[HSE06] Ag₂BeSiO₄ in Pca2₁: calculated VBM–CBM gap = 2.33 eV
[HSE06] mercury cadmium tin oxide Hg₈Cd₇SnO₁₆ in C2/m: calculated VBM–CBM gap = 1.16 eV
[HSE06] tantalum telluride TaTe₃ in Cmcm: calculated VBM–CBM gap = 0.00 eV
[r²SCAN] intermetallic Sc₆CoNi₂ in Immm: calculated VBM–CBM gap = 0.00 eV
[GW (G0W0@r²SCAN)] calcium pyrovanadate in C2/m: calculated VBM–CBM gap = 5.58 eV [experimental value: Ca2V2O7 (P-1): band gap 2.67 eV (powder, UV-visible absorption edge)]
[HSE06+D3] cadmium carbodiimide in R3̄m: calculated VBM–CBM gap = 3.68 eV
[DD-r²SCANH with spin-orbit coupling] copper gold aluminum oxide CuAuAl₂O₄ in P6̄m2: calculated VBM–CBM gap = 2.38 eV
[r²SCANh] intermetallic IrGa₃ in P4₂/n: calculated VBM–CBM gap = 0.44 eV
[r²SCAN] strontium lanthanum selenide SrLa₂Se₄ in I4̄2d: calculated VBM–CBM gap = 2.29 eV
[HSE06 with spin-orbit coupling] barium aluminum phosphide Ba₃Al₂P₄ in C2/c: calculated VBM–CBM gap = 1.76 eV
[r²SCAN+rVV10] Sc₆GeSe₅ in C2/m: calculated VBM–CBM gap = 0.00 eV
[r²SCANh] calcium scandium indium oxide Ca₈ScIn₁₅O₃₂ in R3̄m: calculated VBM–CBM gap = 3.51 eV
[HSE06] EuB2O4 in Pbcn: calculated VBM–CBM gap = 2.47 eV
[an optimally tuned hybrid with spin-orbit coupling] Ag2BeSiTe4 in I-4: calculated VBM–CBM gap = 1.74 eV
[HSE06] Sm₃WO₆(BO₃) in P6₃ (remark: 4f levels left out): calculated VBM–CBM gap = 4.89 eV
[an optimally tuned hybrid with spin-orbit coupling] CdInPSe in R3m: calculated VBM–CBM gap = 1.38 eV
[HSE06] TlRe₃Se₄Cl₂ in P1̄: calculated VBM–CBM gap = 2.19 eV
[an optimally tuned hybrid with spin-orbit coupling] BeHgSi₂P₄ in I4̄: calculated VBM–CBM gap = 1.87 eV
[HSE06] magnesium cadmium oxide MgCd₄O₅ in P3m1: calculated VBM–CBM gap = 1.01 eV
[PBE0] Zr15WO32 in I-42m: calculated VBM–CBM gap = 3.42 eV
[r²SCANh] β-TaON in P21/c: calculated VBM–CBM gap = 3.07 eV [experimental value: band gap 2.4 eV (powder, diffuse reflectance)]
[r²SCAN] intermetallic Hf₅Ga₃ in P6₃/mcm: calculated VBM–CBM gap = 0.00 eV
[HSE06] strontium hafnium oxide Sr₃Hf₂O₇ in Ccce: calculated VBM–CBM gap = 5.69 eV
[HSE06] CaS in F-43m: calculated VBM–CBM gap = 4.65 eV [experimental value: CaS (Fm-3m): band gap 4.4 eV]